DFT results

Calculations on LaGe (Pnma) with GGA-PBEsol yield a volume of 25.9 Å^3/atom. Experimentally, LaGe (Cmcm) has a volume of 26.46 Å³/atom (diffraction).

Calculations on KNa4Br5 (R-3m) with PET-MAD-S 1.6 (machine-learned potential) yield a volume of 28.0 Å^3/atom.